* NbMo (C2/m): vdW-DF mean atomic volume 17.4 Å3/atom
* Al2 Ga1 Mn1 (I4/mmm, #139): LDA mean atomic volume 13.2 Å3/atom
* Fe5 Ni2 (C2/m, #12): EAM (force field) mean atomic volume 11.6 Å3/atom
* Cu6 O8 Zn1 (Fm-3m, #225), under uniaxial strain of -1.5% in the [111] direction: GGA-PBEsol mean atomic volume 12.1 Å3/atom
* C1 Ca1 Ru1 (P4/nmm, #129), at 6 GPa: PET-OMat-S (machine-learned potential) mean atomic volume 17.0 Å3/atom
* Al1 Au2 (P63/mmc, #194): SevenNet-l3i5 (machine-learned potential) mean atomic volume 17.1 Å3/atom
* La4IrO7 (C2/m), at 4 GPa: vdW-DF-cx mean atomic volume 14.8 Å3/atom
* YAu2GaAl (P4/nmm): GGA-PBEsol mean atomic volume 19.2 Å3/atom
* rock-salt GaTe (Fm-3m, #225): GGA-PBEsol mean atomic volume 24.3 Å3/atom [expt.: GaTe (C2/m): volume 29.94 Å³/atom (diffraction)]
* Ruddlesden-Popper Sr2SnO4 (I4/mmm, #139), at 3 GPa: rigid-ion Morse (force field) mean atomic volume 14.6 Å3/atom
* Se1 Zn1 (P63mc, #186): GGA-PBEsol mean atomic volume 22.4 Å3/atom [expt.: Se1 Zn1 (F-43m): volume 22.55 Å³/atom (diffraction)]
* Ge3 Pt5 Ti1 (Amm2, #38): r²SCAN mean atomic volume 16.0 Å3/atom
* ordered MgZr0.5Ti0.5O3 (R3, #146): r²SCAN mean atomic volume 10.8 Å3/atom
* Cl6 K2 Ta1 (Fm-3m, #225), under biaxial strain of +1% in the (110) plane: GGA-PBEsol mean atomic volume 26.1 Å3/atom [expt.: unstrained Cl6 K2 Ta1 (Fm-3m): volume 27.72 Å³/atom (293 K, diffraction)]
* CsGeI2Br (Pmmm): PET-MAD-S 1.6 (machine-learned potential) mean atomic volume 39.3 Å3/atom
* ordered PdCoSi0.75Ge0.25 (I4mm, #107): PET-OMat-S (machine-learned potential) mean atomic volume 13.1 Å3/atom
* CsCl-type CoAl: GGA-PBEsol mean atomic volume 11.2 Å3/atom
* α-TeO2 (P41212), -1% uniaxial strain along [001]: HSE mean atomic volume 15.0 Å3/atom [expt.: unstrained TeO2 (P41212): volume 14.66 Å³/atom (diffraction)]
* CsTl2NbTe4 (I-42m): HSE mean atomic volume 41.3 Å3/atom
* theta-Al2O3, under uniaxial strain of +1.2% in the [100] direction: rigid-ion Morse (force field) mean atomic volume 9.0 Å3/atom [expt.: unstrained Al2O3 (C2/m): volume 9.37 Å³/atom (diffraction)]
* ordered Ge0.5Si2Sn0.5C2 (I-4, #82): GGA-PBEsol mean atomic volume 13.1 Å3/atom
* In2AlSb3 (Imm2): r²SCAN mean atomic volume 33.2 Å3/atom
* Cu3 In1 O12 V4 (Im-3, #204): r²SCAN mean atomic volume 9.6 Å3/atom
* Co8 Cr8 Ge7 Nb6 (Fm-3m, #225): GGA-PBE mean atomic volume 13.2 Å3/atom
* Mo2 O7 Y2 (Fd-3m, #227), at 15 GPa: GGA-PBEsol mean atomic volume 11.3 Å3/atom [expt.: Mo2 O7 Y2 (Fd-3m) at ambient pressure: volume 12.17 Å³/atom (diffraction)]
* CsMgIrCl6 (P312): r²SCAN mean atomic volume 30.2 Å3/atom
* Hg1 Pb1 Se2 Te2 Zn2 (P1, #1): GGA-PBEsol mean atomic volume 29.0 Å3/atom
* Ti5WCo4 (P4/mmm), at 2.5 GPa: r²SCAN mean atomic volume 13.4 Å3/atom
* Co2 Mg1 Pb1 (P4/mmm, #123): r²SCAN mean atomic volume 14.7 Å3/atom
* Na1 O2 Tb1 (I41/amd, #141): GGA-PBEsol mean atomic volume 13.6 Å3/atom
* Cr2 Hf1 In1 (P4/mmm, #123): SCAN (remark: not the ground state) mean atomic volume 16.8 Å3/atom
* w-InN, under biaxial strain of +1.5% in the (0001) plane: GFN1-xTB (tight binding) mean atomic volume 17.7 Å3/atom [expt.: unstrained InN (P63mc): volume 15.39 Å³/atom (diffraction)]